DFT results

Formula & Space group & Case & Functional & Remark & Result & lab value \\
\hline
tetragonal ordered MgSe0.5Te0.5 (110) & P4/mmm, no. 123 & slab thickness = 14.3 Å & DFT-HSE06 & - & computed direct band gap 1.772 eV & - \\
monoclinic ordered W0.5Mo4.5Ge3 & C2, no. 5 & Pb_{Mo} (6-fold site), substitution level 1/18 & DFT-PBEsol & - & N(E) within ~0.4 eV of E_F 0.753 states/eV per atom & - \\
orthorhombic SrNi2Si & Pmmn, no. 59 & - & WC & - & N(E) within ~0.4 eV of E_F 0.480 states/eV per atom & - \\
trigonal CoPtCu4 (10-10) & P-3m1, no. 164 & slab thickness = 9.0 Å & DFT-PBEsol & - & net spin moment 0.27 μB per atom & - \\
rhombohedral ZnO (11-20) & R3m, no. 160 & slab thickness = 6.4 Å & DFT-r2SCAN & - & electron affinity (EA) 4.34 eV & ZnO (P63mc): electron affinity 4.38 eV ((11-20) face) \\
trigonal Pd4Cu3Al2 (10-11) & P-3m1, no. 164 & slab thickness = 9.9 Å & BEEF-vdW & - & electron work function 4.70 eV & - \\
MoSi2-type OsAl2 (110) & - & slab thickness = 8.9 Å & DFT-r2SCAN & - & electron work function 4.60 eV & - \\
monoclinic CaAl2O4 & P21/m, no. 11 & - & CAM-B3LYP & - & computed largest energy gap near the Fermi level 10.18 eV; computed gap between the highest occupied and lowest unoccupied levels 10.18 eV & - \\
Ti5In2N3 & R-3m & Tl substituting for In, 1 in 8 & DFT-r2SCAN & - & cell length a 3.065 angstrom; c lattice constant 49.26 angstrom; ⟨d_NN⟩ (dopant site, 12-fold coordination) 3.025 angstrom; relative change in volume per atom 0.239 % & - \\
tetragonal Ag2CuAsS4 & I-4, no. 82 & - & sX-LDA & - & computed largest energy gap near the Fermi level 1.355 eV; computed gap between the highest occupied and lowest unoccupied levels 1.355 eV & - \\
tetragonal Cu2CdSiS4 (100) & I-42m, no. 121 & slab thickness = 5.4 Å & DFT-HSE06 & - & electron affinity (EA) 4.43 eV & - \\
tetragonal BaPd2P & I41/amd, no. 141 & Ag_{Pd}, substitution level 1/16 & DFT-r2SCAN & - & N(E) within ~0.4 eV of E_F 0.307 states/eV per atom & - \\
Mg2Ir5GaB2 & P4/mbm & Co substituting for Ir (4-fold site), 1 in 20 & DFT-PBEsol & doubtful & N(E) within ~0.4 eV of E_F 0.333 states/eV per atom & - \\
trigonal RuCo2Ag & P3m1, no. 156 & - & DFT-PBEsol & - & single-crystal elastic constant C12 178.1 GPa; single-crystal elastic constant C13 116.6 GPa; single-crystal elastic constant C33 331.4 GPa; single-crystal elastic constant C44 56.66 GPa; highest spin moment of any atom 1.730 μ_B; Poisson's ratio (Voigt–Reuss–Hill average) 0.327 & - \\
hexagonal Pt2Si & P-62m, no. 189 & Al_{Pt} (11-fold site), doped with 16.7% aluminum & DFT-PBEsol & - & c lattice constant 3.312 angstrom; ⟨d_NN⟩ (dopant site, 11-fold coordination) 2.719 angstrom; relative change in volume per atom 1.258 % & - \\
monoclinic ordered InP0.375As0.25Sb0.375 & Cm, no. 8 & S_{P} (site 1 of 3), substitution level 1/9 & DFT-r2SCAN & doubtful & ΔE_sub -0.22 eV & - \\
CsLiZrF6 & P312 & (11-20) surface, 5.5 Å film & DFT-r2SCAN & - & surface energy γ 0.22 J/m^2 & - \\
orthorhombic ordered Cd0.6Zn0.4S0.4Te0.6 & Imm2, no. 44 & - & Stillinger-Weber (force field) & without LO-TO splitting & ω_max(Γ) 405 1/cm & - \\
Ti3Ni3GeSi2 & P-62m & (10-10) surface, 21.0 Å film & HSEsol & - & N(E) within ~0.2 eV of E_F 0.344 states/eV per atom & - \\
cubic Pd3In (311) & Pm-3m, no. 221 & slab thickness = 7.2 Å & r²SCAN+SOC & - & computed band gap 0.00 eV & - \\
rhombohedral Ba2Pt6SiAs & R-3m, no. 166 & - & HISS & - & N(E) within ~0.2 eV of E_F 0.324 states/eV per atom & - \\
hexagonal RbAlPH & P63mc, no. 186 & Sn_{P}, substitution level 1/18 & DFT-HSE06 & - & computed largest energy gap near the Fermi level 1.186 eV; computed gap between the highest occupied and lowest unoccupied levels 1.186 eV; net spin magnetization integrated over the cell 1 μ_B; highest spin moment of any atom 0.248 μ_B & - \\
rhombohedral K8Na3Tl13 & R-3m, no. 166 & V_{Tl}⁰ (next to 5 K, 1 Na and 6 Tl), 24-atom host supercell & DFT (LDA) & doubtful: the average over energy may be far from the value at the Fermi level itself, and can even change the other way & N(E) within ~0.4 eV of E_F 0.426 states/eV per atom & - \\
monoclinic ordered ScSbSe1.5Te1.5 & Cm, no. 8 & - & DFT (LDA) & - & effective mass of electrons 0.36 m0 & - \\